Calculated properties

## ordered Cs₀.₂K₀.₈H (110) surface [No. 12], slab thickness = 11.5 Å
HSE results
calculated minimum direct band gap: 3.050 eV

## ordered CdS₀.₇₅Se₀.₂₅ (010) surface [No. 12], slab thickness = 3.9 Å
r²SCAN results
calculated minimum direct band gap: 1.410 eV

## anti-B-sesquioxide-type Mg₃N₂
r2SCAN+rVV10 results
calculated minimum direct band gap: 2.117 eV
observed: Mg3N2 (anti-bixbyite, Ia-3): band gap 2.8 eV

## Cd2ZnTe3 [Cc], (010) surface, 13.5 Å film
vdW-DF2 results
calculated minimum direct band gap: 1.057 eV

## LaLu₂AlO₆ [No. 31]
GGA-PBEsol results
calculated minimum direct band gap: 3.501 eV

## NaBi₃O₄Br₂ (110) surface [No. 38], slab thickness = 7.8 Å
HISS results
calculated minimum direct band gap: 3.810 eV

## BaSbO2Cl [Cmcm], (100) surface, 8.7 Å film
EV93 results
calculated minimum direct band gap: 2.015 eV

## CdSnO3 [R3c], (11-20) surface, 11.1 Å film
HISS+SOC results
calculated minimum direct band gap: 3.120 eV
observed: bulk CdSnO3 (Pnma): band gap 3.0 eV (powder)

## BaTiNiAs₂ [No. 119]
r²SCAN results
remark: doubtful: the gap is so narrow that the bands may be crossed or inverted
calculated minimum direct band gap: 0.153 eV

## Ca₂B₂SiO₇ [No. 113]
GGA-PBEsol results
calculated minimum direct band gap: 5.982 eV

## LiBr, (11-20) film, about 8 Å thick, with I for the outermost Br
GGA-PBEsol results
calculated minimum direct band gap: 4.543 eV

## In₂AsBi (110) surface [No. 122], slab thickness = 6.9 Å
HSE results
calculated minimum direct band gap: 0.874 eV

## KCaAs (100) surface [No. 129], slab thickness = 12.7 Å
HSE03 results
calculated minimum direct band gap: 1.415 eV

## YAl₃O₆ (100) surface [No. 15], slab thickness = 9.6 Å
DFT-LDA results
calculated minimum direct band gap: 2.739 eV

## NaHClBr (010) surface [No. 8], slab thickness = 6.6 Å
GW (G0W0@r2SCAN) results
remark: doubtful
calculated minimum direct band gap: 8.168 eV

## Sr2CuGaO3S [P4/nmm]
HSE12 results
calculated minimum direct band gap: 2.474 eV
observed: band gap 2.43 eV (powder, diffuse reflectance)

## Al₃B₂As₅ (100) surface [No. 119], slab thickness = 3.7 Å
HISS results
calculated minimum direct band gap: 2.443 eV

## Sn₂OFBr (110) surface [No. 67], slab thickness = 7.7 Å
HISS results
calculated minimum direct band gap: 2.902 eV

## ScTaCo₂Bi₂ (110) surface [No. 31], slab thickness = 7.7 Å
HSE03+SOC results
calculated minimum direct band gap: 0.405 eV

## CuSnSbSe₃ (010) surface [No. 11], slab thickness = 4.0 Å
HSE12s results
calculated minimum direct band gap: 1.580 eV

## Cd₂ZnS₂Te (010) surface [No. 44], slab thickness = 6.3 Å
HSE results
calculated minimum direct band gap: 1.825 eV

## CuPt-ordered GaP₀.₅As₀.₅ (112̄0) surface, slab thickness = 7.8 Å
HSEsol results
calculated minimum direct band gap: 2.321 eV
observed: GaP0.5As0.5 (alloy, F-43m): smallest direct gap 2.04 eV (polycrystal, 1e+17 carriers per cm³, 300 K, electroreflectance)

## Sr₄BiBr₅ (100) surface [No. 12], slab thickness = 9.2 Å
DFT-LDA results
calculated minimum direct band gap: 1.351 eV

## ScIn₃AlN₅ (100) surface [No. 44], slab thickness = 6.9 Å
r²SCAN results
calculated minimum direct band gap: 1.040 eV